## Zr$_{6}$NiN$_{4}$ (Cmcm)
DFT-r2SCAN results
volume-normalised absorption cross-section of a small spherical particle in water over 400–700 nm: 23 μm²/μm³
volume-normalised absorption cross-section of a small spherical particle in water over 700–1350 nm: 4.8 μm²/μm³

## Mg$_{6}$Y$_{5}$La (Cmmm)
DFT-r2SCAN results
bulk modulus K: 40 GPa

## CoNSe (C2/m)
r²SCAN+rVV10 results
Co 3d PDOS at E$_{F}$ (states/eV/Co atom): 0.80
N 2p PDOS at E$_{F}$ (states/eV/N atom): 0.004
Se 4p PDOS at E$_{F}$ (states/eV/Se atom): 0.43

## C$_{14}$H$_{12}$CuN$_{2}$O$_{8}$S$_{2}$ (P$\bar{1}$)
r²SCAN+rVV10 results
effective density of states in the valence band at 300 K: 3.3e+20 per cm³
separation of the two highest valence bands in the VBM spin channel: 0.01 eV
separation of the valence-band edges of the two spin channels: 0.11 eV

## ScCu2Au (Pmmn)
DFT-r2SCAN results
(ρλ)_max (worst transport axis): 18.1 ×10⁻¹⁶ Ω m²

## Ag$_{4}$Lu (I4/m)
DFT-r2SCAN results
mean atoms-in-molecules (AIM) charge on Lu: 1.66 e
mean atoms-in-molecules (AIM) charge on Ag: -0.41 e

## ZnRhMg$_{4}$ (I4/mcm)
DFT-r2SCAN results
heat of formation: -0.24 eV atom⁻¹

## PaS$_{3}$ (P2$_{1}$/m)
r²SCAN+rVV10 results
heat of formation: -1.55 eV atom⁻¹

## Ni$_{6}$Y$_{2}$B (R$\bar{3}$m)
DFT-r2SCAN results
(ρλ)_max (worst transport axis): 24.9 ×10⁻¹⁶ Ω m²

## AlSrSbO$_{5}$ (C2/c)
DFT-r2SCAN results
electron m* at 13° relative to the c axis: 0.42 m_e
effective electron mass in the b direction: 0.45 m_e
electron eff. mass (13° off the (100) normal): 0.46 m_e

## TmNi₂Si₂ (I4/mmm)
DFT-r2SCAN results
bulk modulus K: 152 GPa

## Mg5InGa4 (P4/mmm)
DFT-r2SCAN results
heat of formation: -0.11 eV atom⁻¹

## Nb$_{4}$B$_{3}$C$_{2}$ (Cmcm)
DFT-r2SCAN results
remark: metallic, and in good metals electrons carry most of the heat
K/μ: 1.42
longitudinal acoustic velocity: 8.78 km/s
transverse wave speed c$_{T}$: 5.29 km/s
Debye velocity: 5.85 km/s
θ$_{D}$: 792 K
minimum phonon thermal conductivity: 2.2 W/(m·K)

## AlZn$_{2}$Ca$_{2}$ (Immm)
DFT-r2SCAN results
Ca 3d PDOS at E$_{F}$ (states/eV/Ca atom): 0.46
Zn 3d PDOS at E$_{F}$ (states/eV/Zn atom): 0.007
Al 3p PDOS at E$_{F}$ (states/eV/Al atom): 0.40

## CrKSeS (R3m)
r²SCAN shifted to the HSE06 gap results
calculated absorption onset energy minus bandgap: 0.53 eV
direct absorption onset at α = 10 μm⁻¹: 2.68 eV
coefficient of direct absorption for 589 nm light: 0.00 per μm
ideal solar conversion efficiency of a 0.5 micron thick PV cell without phonon-assisted absorption: 9.3 %

## Ga$_{2}$Ni$_{2}$YLa (P$\bar{3}$m1)
DFT-r2SCAN results
reflectance (λ = 450 nm): 48 %
reflectance (λ = 550 nm): 51 %
reflectance (λ = 633 nm): 59 %
reflectance (λ = 650 nm): 59 %

## Hf$_{4}$GaC$_{2}$Bi (P$\bar{6}$m2)
DFT-r2SCAN results
heat of formation: -0.74 eV atom⁻¹

## AlMn$_{4}$Zr$_{5}$ (Pmmm)
DFT-r2SCAN results
calculated electronic band gap: 0.00 eV

## C$_{8}$H$_{4}$KNO$_{2}$ (P2$_{1}$/c)
r²SCAN+rVV10 results
C–H nearest-neighbor distance: 1.08 Å
C–O nearest-neighbor distance: 1.24 Å
C–N nearest-neighbor distance: 1.37 Å
d$_{NN}$(C–C): 1.38 Å
K–O nearest-neighbor distance: 2.66 Å

## C11H20Cl3GaN2 (P-1)
r²SCAN+rVV10 results
VB1–VB2 splitting: 0.01 eV

## Ag$_{3}$NaBr$_{4}$ (I$\bar{4}$2m)
r²SCAN+rVV10 results
average QTAIM atomic volume of Na: 10.5 Å³
average QTAIM atomic volume of Ag: 25.3 Å³
average QTAIM atomic volume of Br: 39.4 Å³

## CuAg$_{6}$Cl$_{8}$ (P$\bar{1}$)
r²SCAN+U+rVV10 results
heat of formation: -0.60 eV atom⁻¹

## InS (P$\bar{6}$m2)
r²SCAN+rVV10 results
bulk modulus K: 31 GPa

## VCaKBr$_{6}$ (C2/c)
r²SCAN+U+rVV10 results
mean atomic volume: 32.7 Å³ per atom

## ordered LaIr$_{2}$Sb$_{1.5}$As$_{0.5}$ (P$\bar{4}$m2)
DFT-r2SCAN results
volume-normalised absorption cross-section of a small spherical particle in water over 400–700 nm: 15 μm²/μm³
volume-normalised absorption cross-section of a small spherical particle in water over 700–1350 nm: 6.2 μm²/μm³

## L12 TiIr3 (Pm-3m)
DFT-r2SCAN results
Ti–Ir nearest-neighbor distance: 2.72 Å

## IrCa$_{2}$O$_{4}$ (P$\bar{6}$2m)
DFT-r2SCAN results
mean atomic volume: 12.0 Å³ per atom
measured: volume = 11.70 Å³/atom (diffraction)

## BiSc$_{4}$Sb$_{3}$ (I4/mmm)
r²SCAN+rVV10 results
mean atoms-in-molecules (AIM) charge on Sc: 1.57 e
mean atoms-in-molecules (AIM) charge on Bi: -1.49 e
mean atoms-in-molecules (AIM) charge on Sb: -1.60 e

## In$_{3}$Au$_{5}$ (Cmcm)
DFT-r2SCAN results
mean atoms-in-molecules (AIM) charge on Au: -0.49 e
mean atoms-in-molecules (AIM) charge on In: 0.82 e

## Hf$_{4}$C$_{2}$AsP (P$\bar{6}$m2)
DFT-r2SCAN results
imaginary dielectric function ε$_{2}$ (interband only) at 0.5 eV: 17
imaginary dielectric function ε$_{2}$ (interband only) at 0.75 eV: 6.8
imaginary dielectric function ε$_{2}$ (interband only) at 1 eV: 5.3
imaginary dielectric function ε$_{2}$ (interband only) at 1.25 eV: 7.2
imaginary dielectric function ε$_{2}$ (interband only) at 1.5 eV: 11
imaginary dielectric function ε$_{2}$ (interband only) at 2 eV: 13

## Cd(HF2)2 (Fddd)
DFT-r2SCAN results
calculated electronic band gap: 5.67 eV

## VNa$_{3}$K$_{3}$Br$_{8}$ (R$\bar{3}$m)
r²SCAN+U+rVV10 results
effective density of states in the valence band at 300 K: 1.5e+21 per cm³
separation of the two highest valence bands in the VBM spin channel: 0.00 eV
separation of the valence-band edges of the two spin channels: 1.62 eV